Computed values

Within RPBE, ThMn12-type titanium beryllide is found to have a c33 of 280 GPa, a c44 of 122 GPa and a c66 of 111 GPa.
Re₂P (Pnma) was studied in r2SCAN0, where its c33 equals 566 GPa, its c44 equals 259 GPa and its c66 equals 220 GPa.
cubic thallium manganese chloride was studied in LDA, where its c33 equals 81.6 GPa, its c44 equals 19.5 GPa and its c66 equals 19.5 GPa.
CaB6 (Pm-3m) was studied in BEEF-vdW, where its c33 equals 430 GPa, its c44 equals 40.9 GPa and its c66 equals 40.9 GPa.
InVO4 (Cmcm) was studied in LDA, where its c33 equals 154 GPa, its c44 equals 46.8 GPa and its c66 equals 34.7 GPa.
Within SCAN, magnesite (magnesium carbonate) (R3̄c) is found to have a c33 of 167 GPa, a c44 of 61.1 GPa and a c66 of 99.7 GPa. When MgCO3 (R-3c) is measured, the C33 is 156 GPa (magnesite, 298 K), the C44 is 54.8 GPa (magnesite) and the C66 is 93 GPa (Brillouin scattering).
cubic cesium lead chloride was studied in PBE0, where its c33 equals 52.0 GPa, its c44 equals 5.4 GPa and its c66 equals 5.4 GPa. As measured, CsPbCl3 (Pm-3m) has a C44 of 5.04 GPa (by ultrasound).
spinel zinc ferrite was studied in HSE06+D3, where its c33 equals 265 GPa, its c44 equals 102 GPa and its c66 equals 102 GPa. Experiment gives it a C44 of 75.9 GPa (single crystal, 0 K, ultrasound velocity).
Within MS2, siderite (iron carbonate) is found to have a c33 of 200 GPa, a c44 of 112 GPa and a c66 of 153 GPa. When it is measured, the C33 is 125 GPa (by Brillouin spectroscopy), the C44 is 41 GPa (by Brillouin spectroscopy) and the C66 is 59 GPa (give or take 3, by Brillouin spectroscopy).
titanite-type CaSi₂O₅ was studied in AM05, where its c33 equals 350 GPa, its c44 equals 33.3 GPa and its c66 equals 92.6 GPa.
calcium titanium silicate (C2/c) was studied in B3LYP, where its c33 equals 257 GPa, its c44 equals 60.8 GPa and its c66 equals 77.9 GPa.
Ca₄Al₆WO₁₆ (I4̄3m) was studied in vdW-DF3-opt2, where its c33 equals 108 GPa, its c44 equals 52.0 GPa and its c66 equals 52.0 GPa.
Within RPBE, PrAlO3 (R-3c) is found to have a c33 of 357 GPa, a c44 of 105 GPa and a c66 of 110 GPa.
Within vdW-DF2, rock-salt strontium telluride (Fm3̄m) is found to have a c33 of 71.6 GPa, a c44 of 15.3 GPa and a c66 of 15.3 GPa.
Within r2SCAN, CoP (Pnma) is found to have a c33 of 328 GPa, a c44 of 109 GPa and a c66 of 121 GPa.
rock-salt calcium selenide was studied in revPBE+D3, where its c33 equals 130 GPa, its c44 equals 26.9 GPa and its c66 equals 26.9 GPa.